{"formula": "tetragonal Fe₂WCSn", "sg": "P4/mmm, tetragonal", "case": "+2% biaxial strain in the (001) plane, other dimensions held", "xc": "PET-OMat-S (machine-learned potential)", "energy difference ΔE with respect to the unstrained lattice [meV per atom]": 12.19, "average in-plane normal stress (+ tensile, − compressive) [GPa]": 6.936}
{"formula": "RuRh2In3", "sg": "P4/mmm", "xc": "revTPSS", "N(E) within ~0.2 eV of E_F [states/eV per atom]": 0.355}
{"formula": "trigonal PbSn₄", "sg": "P3̄m1, trigonal", "xc": "WC", "N(E) within ~0.2 eV of E_F [states/eV per atom]": 0.521}
{"formula": "tetragonal Fe₄RuTi₅", "sg": "P4/mmm, tetragonal", "xc": "DFT-PBEsol", "formation energy from the elements [eV per atom]": -0.52}
{"formula": "hexagonal Ni₂Co₃Y", "sg": "P6/mmm, hexagonal", "case": "spins up-up-down", "xc": "DFT (LDA)", "total magnetic moment per atom [μB per atom]": 0.00}
{"formula": "monoclinic ordered Hg₀.₅Zn₀.₅S₀.₇₅Te₀.₂₅", "sg": "Cm, monoclinic", "xc": "DFT-PBEsol", "median energy of optical transitions [eV]": 3.454}
{"formula": "trigonal TaZrSe₂Te₂", "sg": "P3̄m1, trigonal", "case": "at 1.5 GPa", "xc": "HSE06+D3(BJ)", "N(E) within ~0.2 eV of E_F [states/eV per atom]": 0.371}
{"formula": "trigonal MnInMgCl₆", "sg": "P312, trigonal", "xc": "MS-B86bl", "calculated band gap [eV]": 0.00}
{"formula": "alpha-Bi₂O₃", "case": "+2% uniaxial strain along [100], other dimensions held", "xc": "DFT-r2SCAN", "⟨d_NN⟩ [angstrom]": 2.159, "minimum distance from Bi to its nearest neighbors [angstrom]": 2.131, "longest Bi bond length in the first coordination shell [angstrom]": 2.867}
{"formula": "trigonal Ni₃CoSiGe", "sg": "P3m1, trigonal", "xc": "DFT-PBEsol", "V/N [Å3/atom]": 10.9}
{"formula": "monoclinic RuTa₂", "sg": "C2/m, monoclinic", "case": "+1.2% uniaxial strain along [100]", "xc": "DFT-PBEsol", "V/N [Å3/atom]": 16.3}
{"formula": "tetragonal GaAuS₂", "sg": "P4₂/m, tetragonal", "case": "on the lattice of AuAlS2", "xc": "PET-OMat-S (machine-learned potential)", "compression modulus [GPa]": 10}
{"formula": "CaC4O4", "sg": "I41/amd", "case": "+1.6% uniaxial strain along [100]", "xc": "DFT-PBEsol", "calculated band gap [eV]": 3.73}
{"formula": "orthorhombic NbLa₃O₇", "sg": "Pnma, orthorhombic", "xc": "DFT-PBEsol", "ε_s": 31.9}
{"formula": "Mo3Ti2Se7Te3", "sg": "P3m1", "xc": "r2SCAN+rVV10", "N(E) within ~0.4 eV of E_F [states/eV per atom]": 0.496}
{"formula": "Re3Co", "sg": "P63/mmc", "case": "on the lattice of Mn3Co", "xc": "DFT-PBEsol", "N(E) within ~0.2 eV of E_F [states/eV per atom]": 0.679}
{"formula": "orthorhombic ordered Ga₀.₅Al₀.₅P₀.₅As₀.₅", "sg": "Pmm2, orthorhombic", "case": "+2.25% biaxial strain in the (100) plane, other dimensions held", "xc": "DFT-HSE06", "calculated minimum direct band gap [eV]": 2.083}
{"formula": "B1 InP", "case": "-1% biaxial strain in the (001) plane", "xc": "AM05", "N(E) within ~0.2 eV of E_F [states/eV per atom]": 0.540, "Fermi-surface average of v_F [10⁵ m/s]": 7.353, "energy difference ΔE with respect to the unstrained lattice [meV per atom]": 2.151, "average in-plane normal stress (+ tensile, − compressive) [GPa]": -1.855}
{"formula": "tetragonal SnTiBa₂O₆", "sg": "P4/mmm, tetragonal", "case": "on the lattice of Ba2ZrSnO6", "xc": "PET-MAD-S 1.6+D3(BJ) (machine-learned potential)", "elastic tensor component C44 [GPa]": 99.93, "Voigt-Reuss-Hill Poisson ratio ν_VRH": 0.196, "longitudinal sound velocity v_l (polycrystalline) [km/s]": 6.191, "polycrystalline transverse sound velocity [km/s]": 3.806, "θ_D from the mean sound velocity [K]": 514.4}
{"formula": "alpha-PbO2", "sg": "Pbcn", "case": "at 4 GPa", "xc": "DFT-r2SCAN", "longest O bond length in the first coordination shell [angstrom]": 2.231, "volume change [%]": -3.206}
{"formula": "D022 Al₃Nb", "xc": "HISS", "V/N [Å3/atom]": 15.6}
{"formula": "trigonal CoZnNaH₆", "sg": "P312, trigonal", "xc": "DFT-r2SCAN", "directional harmonic mean hole mass ⟨1/m_h*⟩⁻¹ [m_0]": 1.764, "G_Hill [GPa]": 22.17, "Hill-averaged Young's modulus [GPa]": 57.16, "elastic tensor component C11 [GPa]": 126.4, "elastic tensor component C12 [GPa]": 48.66}
{"formula": "orthorhombic Ni₃Co₃WTa", "sg": "Amm2, orthorhombic", "xc": "PET-OMat-S (machine-learned potential)", "remark": "without LO-TO splitting", "maximum zone-center phonon frequency (no LO-TO splitting) [cm-1]": 284}
{"formula": "orthorhombic ordered Ta₀.₅Nb₀.₅RuCu₂", "sg": "Pmm2, orthorhombic", "xc": "MACE-MPA-0 (machine-learned potential)", "min. optical phonon freq. at Γ (imag. as negative) [cm-1]": 90.77}
{"formula": "tetragonal GaAu₂Mg₂", "sg": "P4/mbm, tetragonal", "xc": "DFT-r2SCAN", "formation energy from the elements [eV per atom]": -0.44}
{"formula": "rhombohedral CoRu₃Sc₂", "sg": "R3̄m, rhombohedral", "xc": "PBEsol+SOC", "N(E) within ~0.2 eV of E_F [states/eV per atom]": 0.917, "highest spin magnetic moment among all atomic sites [μB]": 0.573, "maximum on-site orbital magnetic moment (absolute value) [μB]": 0.065}
{"formula": "orthorhombic Al₃In₂N₄Sb", "sg": "Imm2, orthorhombic", "xc": "DFT-r2SCAN", "V/N [Å3/atom]": 15.0}
{"formula": "C12H10Cl2HgN2O4", "sg": "P-1", "experiment": "volume 11.63 Å³/atom (298 K, diffraction)", "xc": "rVV10", "V/N [Å3/atom]": 11.1}
{"formula": "monoclinic V₃ZrO₈", "sg": "Cm, monoclinic", "xc": "DFT-HSE06", "highest spin magnetic moment among all atomic sites [μB]": 1.123}
{"formula": "rhombohedral TaZr₃C₂N₂", "sg": "R3̄m, rhombohedral", "xc": "DFT-PBEsol", "N(E) within ~0.2 eV of E_F [states/eV per atom]": 0.293}
{"formula": "monoclinic ZnN₆", "sg": "C2, monoclinic", "case": "+1.6% biaxial strain in the (010) plane", "xc": "DFT-r2SCAN", "remark": "doubtful", "electron band mass [m_0]": 1.31}
{"formula": "triclinic PbMg₃SrN₄", "sg": "P1, triclinic", "case": "P1 order with 46% unlike pairs", "xc": "SCAN", "electron band mass [m_0]": 0.17}